According to LAK, B2Ga2P3Sb (space group R3m) (biaxially strained by +4.5% in the (0001) plane) has an electron effective mass m* of 0.21 m_e.
According to PBEsol+DMFT, IrMo2Pt5 (space group Amm2) (biaxially strained by -2% in the (001) plane) has a maximum long-time d-shell magnetic moment in the paramagnetic phase of 0.211 μ_B, a max. d-shell μ_inst of 1.784 μ_B and a mass enhancement factor of 1.070.
At the r2SCAN level, Ni3Ag2In (space group C2) (at 20 GPa) shows a distance from Ni to its farthest first-shell neighbor of 2.872 angstrom and a volumetric change of -10.07 %.
According to HSEsol, YCr2AlO6 (space group R3) (R3 order with 100% unlike pairs) has a max. atomic spin moment ms of 2.611 μ_B.
According to PBEsol, Co4Ir3 (space group R3m) has an electronic density of states near the Fermi level (within about 0.2 eV) of 1.181 states/eV per atom, a spin polarization near the Fermi level of -27.59 %, a polycrystalline shear modulus in the Voigt-Reuss-Hill approximation of 163.2 GPa, a VRH Young's modulus of 411.4 GPa, a single-crystal elastic constant C11 of 572.6 GPa and a single-crystal elastic constant C12 of 185.2 GPa.
According to TPSS, BiPd2Y (space group Fm-3m) has a calculated energy band gap of 0.00 eV.
According to PBEsol, Ca2Ti2SnO8 (space group C2/m) (-1.5% uniaxial strain along [001]) has an average volume per atom of 12.7 Å3/atom.
According to rVV10, C6H16O14 (space group P-1) (pressurized to 8 GPa) has a harmonic mean of the directional hole effective masses of 2.010 m_e.
According to PBEsol+DMFT, Ag3Cu2Mn3 (space group Immm) has a maximum long-time d-shell magnetic moment in the paramagnetic phase of 3.890 μ_B and a max. d-shell μ_inst of 3.963 μ_B.
At the HSE06 level, SrCuBi (space group P-6m2) shows an average volume per atom of 28.4 Å3/atom.
According to PBEsol, Nb5Pt3 (space group P-4m2) has a ΔEf of -0.48 eV atom⁻¹.
At the PBEsol level, LaAu2Li2 (space group I4/mmm) (+0.8% biaxial strain in the (001) plane) shows an average volume per atom of 20.7 Å3/atom.
According to SevenNet-l3i5+D3(BJ) (machine-learned potential), wurtzite copper hydride (ε_biax = +2.4% in the (0001) plane, all other strains zero) has a strain energy of 8.398 meV/atom and a mean in-plane stress σ∥ (positive = tensile) of 6.822 GPa.
According to HSE06, AsBiK4Na2 (space group P-6m2) has a calculated energy band gap of 0.44 eV.
At the PBEsol level, wolframite-type iron tungstate (biaxially strained by +1.5% in the (001) plane) shows a 589 nm reflectivity of 27.43 %, a refractive index n (λ = 589 nm) of 3.091, a k at 589 nm of 0.551, a refractive index n (λ = 193 nm) of 1.717 and a k at 193 nm of 1.383. In the lab, unstrained FeWO4 (ferberite, P2/c) shows a refractive index of 2.4 (at 671 nm).
According to r²SCAN+D3(BJ), Hf2NbTe6 (space group C2/m) has a mean bond length between the Nb site and its 6 nearest neighbours of 2.826 angstrom.
According to vdW-DF-cx, CrZn (space group P4/mmm) (remark: not the ground state; doubtful) has an average volume per atom of 12.2 Å3/atom.
According to r²SCAN+D3(BJ), carbon tetrafluoride phase II (pressurized to 1 GPa) has an average volume per atom of 11.1 Å3/atom. Measurements on CF4 (C2/c) at ambient pressure find a volume of 13.32 Å³/atom (diffraction).
According to HSE12, Mn3PdPt2 (space group P3m1) (remark: not the ground state) has an average volume per atom of 16.2 Å3/atom.
At the vdW-DF2 level, Cr2GeMo (space group Ama2) (biaxially strained by -3% in the (010) plane) shows a calculated energy band gap of 0.00 eV.
At the PBEsol level, Co9Hf2Nb (space group R-3m) shows an electronic density of states near the Fermi level (within about 0.4 eV) of 1.394 states/eV per atom.
According to r2SCAN, Ag2SbSe4Sn (space group P2/m) has an a-axis lattice constant of 6.960 angstrom, a lattice constant b of 4.055 angstrom, a unit cell dimension c of 7.050 angstrom, a ρ of 6.846 g/cc, a nearest-neighbor distance averaged over all atoms of 2.846 angstrom and a β angle of the conventional unit cell of 109.7 deg.
According to rVV10, C18H8N4O2 (space group C2/m) (+1% [100] uniaxial strain) has a calculated energy band gap of 1.39 eV.
According to SevenNet-l3i5 (machine-learned potential), ordered Mg1.5Zn0.25Cd0.25IrSi (space group Cm) has an average volume per atom of 16.8 Å3/atom.
According to PBEsol, rock-salt barium sulfide (biaxially strained by +2.4% in the (111) plane) has a static k value of 15.5. Experiment gives unstrained BaS (Fm-3m) a static permittivity of 11.3.
According to LDA, ordered Zn0.5Cd0.5Te (space group P-4m2) (+3% [110] uniaxial strain) has an electron effective mass m* of 0.06 m_e.
According to HSE06+D3, BrHgI (space group Cmc2_1) (pressurized to 1 GPa) has a distance from I to its farthest first-shell neighbor of 2.633 angstrom and a volumetric change of -11.49 %.
According to r2SCAN, CoNi5Ge3 (space group Amm2) (remark: doubtful) has a polycrystalline shear modulus in the Voigt-Reuss-Hill approximation of 65.67 GPa, a VRH Young's modulus of 176.1 GPa, a polycrystalline Poisson's ratio ν (Hill average) of 0.341, a polycrystalline longitudinal sound velocity of 5.482 km/s, a S-wave velocity of the polycrystalline material of 2.695 km/s and a Debye temperature from elastic constants of 397.6 K.
At the HSE06 level, AgCdY10 (space group Cmmm) shows a calculated energy band gap of 0.00 eV.
According to r2SCAN, MoNi3 (space group Pmmn) has an electronic density of states near the Fermi level (within about 0.2 eV) of 0.734 states/eV per atom, a polycrystalline shear modulus in the Voigt-Reuss-Hill approximation of 98.46 GPa, a VRH Young's modulus of 261.7 GPa, a polycrystalline Poisson's ratio ν (Hill average) of 0.329, a polycrystalline longitudinal sound velocity of 6.285 km/s and a S-wave velocity of the polycrystalline material of 3.172 km/s.
According to LDA, Pt2PbGa2 (space group P63/mmc) has a ΔEf of -0.48 eV atom⁻¹.
At the r2SCAN level, BaLa5S8 (space group I-4) shows a single-crystal elastic constant C33 of 125.7 GPa, a single-crystal elastic constant C44 of 31.91 GPa, a polycrystalline Poisson's ratio ν (Hill average) of 0.299, a polycrystalline longitudinal sound velocity of 4.683 km/s, a S-wave velocity of the polycrystalline material of 2.509 km/s and a Debye temperature from elastic constants of 286.0 K.